Simulation summary

Crystal & Space group & System & Functional & Remark & Result & experiment \\
\hline
lanthanum aluminium oxide (LaAlO$_{3}$) & Imma, orthorhombic & - & DFT-PBEsol & - & m$_{e}$* 0.63 m_0 & - \\
AlSb & F-43m & +3% biaxial strain in the (111) plane, other dimensions held & DFT-PBEsol & - & m$_{e}$* 0.16 m_0 & unstrained AlSb (F-43m): electron mass = 0.3 m_e (approximate) \\
Co$_{5}$NiRu & Cm, monoclinic & +2.4% strain along [010], no Poisson relaxation & DFT-PBE & - & density of states within about 0.2 eV of the Fermi energy 1.432 states/eV per atom; spin polarization near the Fermi level -43.94 %; maximum site-projected spin moment 1.830 μB; strain energy per atom 7.151 meV atom⁻¹; uniaxial stress (tension positive) 7.949 GPa & - \\
Ag$_{3}$Cu$_{9}$Sn$_{4}$ & Pm, monoclinic & under uniaxial strain of +4.5% in the [001] direction & DFT-PBE & - & density of states within about 0.4 eV of the Fermi energy 0.275 states/eV per atom; uniaxial stress (tension positive) 2.148 GPa & - \\
Ta2NbWO8 & P2/m & - & DFT-PBEsol & - & density of states within about 0.4 eV of the Fermi energy 0.450 states/eV per atom & - \\
CsCl-type PdSc & - & - & DFT-PBE & - & K$_{0}$ 112 GPa & - \\
strontium magnesium tungstate (Sr$_{2}$MgWO$_{6}$) & I4/m, tetragonal & -3% biaxial strain parallel to (001) & PET-OMAD-S (machine-learned potential) & - & strain energy per atom 17.67 meV atom⁻¹; direction-averaged in-plane stress σ$_{ip}$ (positive for tension) -7.972 GPa & - \\
cadmium monosulfide (CdS) & P6$_{3}$mc, hexagonal & - & DFT-PBEsol & doubtful & ε$_{s}$ 9.8 & CdS (hexagonal, P63mc): static permittivity = 8.9 (single crystal) \\
Hg2TeS & P4/mmm & on the lattice of In2TeS & DFT-PBE & doubtful & density of states within about 0.2 eV of the Fermi energy 0.767 states/eV per atom; Fermi-surface average of v$_{F}$ 4.503 10⁵ m/s & - \\
gallium(III) antimonide (GaSb) & - & +3% strain along [111], no Poisson relaxation & PET-OMAD-S (machine-learned potential) & - & softest optical mode frequency at q = 0 (negative if unstable) 201.8 cm⁻¹ & - \\
parascandolaite (potassium trifluoromagnesate) & - & -1% biaxial strain parallel to (110) & RPBE & - & softest optical mode frequency at q = 0 (negative if unstable) 130.3 cm⁻¹ & - \\
L12 Pt3In & Pm-3m & - & CHGNet 0.3.0 (machine-learned potential) & - & average volume per atom 16.6 Å^3/atom & volume = 15.86 Å³/atom (diffraction) \\
Cd$_{2}$Te$_{3}$Zn & Cmc2$_{1}$, orthorhombic & +1% biaxial strain parallel to (010) & bond-order (force field) & - & average volume per atom 32.1 Å^3/atom & - \\
Li$_{2}$NbO$_{6}$V & R$\bar{3}$, rhombohedral & using the Li$_{2}$TaNbO$_{6}$ cell parameters & DFT (r2SCAN) & - & elastic stiffness constant C$_{33}$ 251.8 GPa; elastic stiffness constant C$_{44}$ 104.3 GPa; isotropic Poisson ratio (VRH) 0.166; longitudinal sound speed in the polycrystalline material 7.664 km/s; polycrystalline transverse sound velocity 4.849 km/s; elastic Debye temperature θ$_{D}$ 723.4 K & - \\
BaSrHf2O6 & P4/mmm & - & SCAN & - & theoretical bandgap 4.13 eV & - \\
Ag3Pt & Pm-3m & - & DFT-PBE & - & ρ 12.60 g/cm³; mean NN distance 2.891 Å; lattice constant a 4.089 Å; avg. NN distance at the Pt site (12 neighbors) 2.891 Å & - \\
B2 NiTi & Pm$\bar{3}$m, cubic & - & DFT-PBE & - & density of states within about 0.2 eV of the Fermi energy 1.389 states/eV per atom; Fermi-surface average of v$_{F}$ 3.387 10⁵ m/s & - \\
HgP$_{2}$Sr$_{2}$ & Ibam, orthorhombic & - & DFT-PBE & - & ρ 5.201 g/cm³; mean NN distance 2.870 Å; lattice constant a 7.119 Å; unit cell dimension b 12.37 Å; length of lattice vector c 6.350 Å; avg. NN distance at the Hg site (4 neighbors) 2.736 Å & - \\
Cr$_{2}$SnV & Fm$\bar{3}$m, cubic & - & SevenNet-0 (machine-learned potential) & - & Voigt–Reuss–Hill shear modulus 7.31 GPa; aggregate Young's modulus Y (VRH) 21.65 GPa; elastic stiffness constant C$_{11}$ 227.1 GPa; elastic stiffness constant C$_{12}$ 160.7 GPa; elastic stiffness constant C$_{44}$ 0.60 GPa; isotropic Poisson ratio (VRH) 0.480 & - \\
Cu$_{4}$Ni & R$\bar{3}$m, rhombohedral & strained +3.6% in shear between [1$\bar{1}$00] and [0001] & DFT-PBEsol & - & mean NN distance 2.475 Å; minimum distance from Ni to its nearest neighbors 2.461 Å; distance from nickel to the furthest atom in its first coordination sphere 2.513 Å & - \\
Ga4Se3Te3 & C2 & - & DFT-PBEsol & - & hole effective mass (harmonic mean over directions) 0.280 m_0 & - \\
Bi2SbS3 & P3m1 & - & HSEsol & - & theoretical bandgap 0.00 eV & - \\
rock salt strontium monotelluride & - & +2.4% strain along [001], no Poisson relaxation & GW (G0W0@PBE) & - & theoretical bandgap 3.00 eV & unstrained SrTe (Fm-3m): smallest direct gap = 3.6 eV (optical spectroscopy) \\
cubic cobalt zirconium hexafluoride & - & +2% biaxial strain parallel to (110) & DFT (r2SCAN) & - & ρ 3.306 g/cm³; mean NN distance 2.002 Å; distance from zirconium to the furthest atom in its first coordination sphere 2.023 Å; out-of-plane strain normal to (110) -2.075 % & - \\